Computed values

We ran PBE on rhombohedral ZnGaScO4 in R3m (ε = -4.5% along [11-20], all other strain components zero) and found that its mean distance to the nearest neighbour is 1.960 Å, its shortest distance from Zn to its first shell of neighbours is 1.953 Å and its longest distance from Zn to its first shell of neighbours is 1.986 Å.

We ran PBEsol on monoclinic AuNi in C2/m (under biaxial strain of -3% in the (100) plane, other dimensions fixed) (remark: doubtful) and found that its energy relative to the unstrained cell is 38.90 meV/atom.

We ran GFN1-xTB (tight binding) on a sheet of ZrSSe and found that its calculated smallest direct gap is 0.774 eV.

When orthorhombic Sn2Fe3Mo3 in Amm2 is calculated with PBE, the density of states within about 0.2 eV of the Fermi level is 0.590 states/eV per atom, the spin polarisation near the Fermi level is 5.31 % and the largest spin moment on one atom is 2.461 μB.

We ran PBE+D3(BJ) on tetragonal lead(IV) fluoride (PbF4) in I4/mmm (remark: without LO-TO splitting) and found that its highest zone-center phonon is 581 cm-1.

We ran r2SCAN on GaAlAsSb in P3m1 (remark: without LO-TO splitting) and found that its highest zone-center phonon is 359 cm-1.

When Al3As2Sb in P3m1 (on the lattice of Al3P2Sb) is calculated with PBEsol, the calculated band gap is 0.39 eV.

When rhombohedral CdHgC2O6 in R-3 ((0001) plane strained biaxially by +4.5%) is calculated with PBE, the strain normal to the (0001) plane is -6.311 %.

When Pd3NiGe4 in Pm (at 2.5 GPa) is calculated with PBEsol, the lattice constant a is 5.595 Å, the lattice constant b is 3.524 Å, the lattice constant c is 6.061 Å, the density is 9.289 g/cm³, the mean distance to the nearest neighbour is 2.427 Å and the shortest distance from Ge to its first shell of neighbours is 2.396 Å.

When hexagonal AgPt in P63/mmc is calculated with EAM (force field), the shear modulus (Hill average) is 52.84 GPa, the Young's modulus (Hill average) is 144.6 GPa, the elastic constant C11 is 324.1 GPa, the elastic constant C12 is 188.9 GPa, the elastic constant C13 is 131.6 GPa and the elastic constant C33 is 190.2 GPa.

We ran SevenNet-l3i5 (machine-learned potential) on tetragonal TiZrBa2O6 in P4/mmm and found that its volume is 14.3 Å³/atom.

When orthorhombic SiGe7 in Pmm2 (strained +2.25% in shear between [100] and [010]) is calculated with GFN1-xTB (tight binding) (remark: without LO-TO splitting), the highest zone-center phonon is 310 cm-1.

We ran rev-vdW-DF2 on trigonal GeBi2Sb2Te7 in P-3m1 (ε = -4.5% along [11-20], all other strain components zero) and found that its mean distance to the nearest neighbour is 3.013 Å, its shortest distance from Sb to its first shell of neighbours is 2.985 Å and its longest distance from Sb to its first shell of neighbours is 3.179 Å.

We ran PET-OMat-S (machine-learned potential) on MnFe2Ni in Pmmm and found that its volume is 11.3 Å³/atom.

Experiment gives unstrained CaH12O6Br2 (P321) a volume of 11.04 Å³/atom (diffraction). When trigonal CaH12O6Br2 in P321 (+1% uniaxial deformation along [0001]) is calculated with vdW-DF-cx, the volume is 10.2 Å³/atom.

When SrAl2ZrO6 in R32 (at 8 GPa) is calculated with HSE06@PBE, the calculated smallest direct gap is 5.612 eV.

We ran PET-OMat-S (machine-learned potential) on trigonal AlGa2In3N6 in P3m1 and found that its shear modulus (Hill average) is 71.75 GPa, its Young's modulus (Hill average) is 184.0 GPa, its elastic constant C11 is 238.2 GPa, its elastic constant C12 is 91.13 GPa, its elastic constant C13 is 81.57 GPa and its elastic constant C33 is 283.4 GPa.

Measurements on FeSr2O3F (P4/nmm) find a = 3.854, c = 13.147 Å (diffraction). We ran PBEsol on tetragonal FeSr2O3F in P4/nmm (antiferromagnetic order between adjacent (001) planes) and found that its lattice constant a is 3.808 Å, its lattice constant c is 13.17 Å, its density is 5.184 g/cm³ and its mean distance to the nearest neighbour is 2.160 Å.

In the lab, NiAl (Pm-3m) at ambient pressure shows a volume of 11.96 Å³/atom (diffraction). When B2 NiAl in Pm-3m (at 1.5 GPa) is calculated with MACE-MPA-0 (machine-learned potential), the volume is 11.9 Å³/atom.

Experimentally, In2O3 (Ia-3) has an optical gap of 3.75 eV (direct, undoped). We ran HSE06@PBE on Rh2O3(III)-type indium sesquioxide and found that its calculated smallest direct gap is 2.304 eV.

We ran rev-vdW-DF2 on SnGe3Se4 in Pm (+1.5% biaxial strain in the (001) plane) and found that its calculated band gap is 0.77 eV.

When tetragonal Ti5CN4 in I4/m ((001) plane strained biaxially by +0.8%) is calculated with r2SCAN, the calculated band gap is 0.00 eV.

When rhombohedral TaSiC2 in R3m is calculated with PBEsol, the volume is 12.2 Å³/atom.

In experiments on Sn3N4 (γ, spinel, Fd-3m), the Vickers hardness is 11 GPa. When beta-tritin tetranitride in P63/m is calculated with MACE-MPA-0+D3(BJ) (machine-learned potential), the elastic constant C44 is 26.59 GPa, the Poisson's ratio (Hill average) is 0.381, the Vickers hardness (empirical estimate) is 5.456 GPa, the longitudinal speed of sound in a polycrystal is 5.676 km/s, the transverse speed of sound in a polycrystal is 2.490 km/s and the elastic Debye temperature is 327.0 K.